Computed values

Formula  Symmetry  System  Functional  Remark  Result  experiment
wurtzite ZnO with Be on 8.33% of the cation sites  -  (0001) film at -2% biaxial strain, one quasi-random Zn44Be4O48 cell  r2SCAN+rVV10  not checked against measurements  a 3.115 Å; lattice constant c 5.223 Å  -
a (100) superlattice of rutile TiO2 and GeO2  -  1 and 3 cation planes in turn, stress-free, space group P2/m, the ideal rutile cell's axes  DFT-LDA  not checked against measurements  lattice constant a 4.438 Å; b-axis length 4.436 Å; lattice parameter c 2.870 Å; cell volume per formula unit 28.25 Å^3; max. cell-angle deviation from 90° 0.1 °  -
Pt2CdZn  P4/mmm, no. 123  -  r²SCAN  -  lattice constant a 2.9251 Å; lattice parameter c 7.2689 Å  a = 2.9, c = 7.24 Å (diffraction)
polar orthorhombic Hf0.5Zr0.5O2 (space group Pca2_1) with 6.25% of the cations replaced by La and 6.25% by Ta  -  0 GPa, Hf14Zr14La2Ta2O64 quasirandom supercell, single configuration  DFT-LDA  not checked against measurements  a 5.216 Å; b-axis lattice constant 5.035 Å; lattice constant c 5.048 Å  -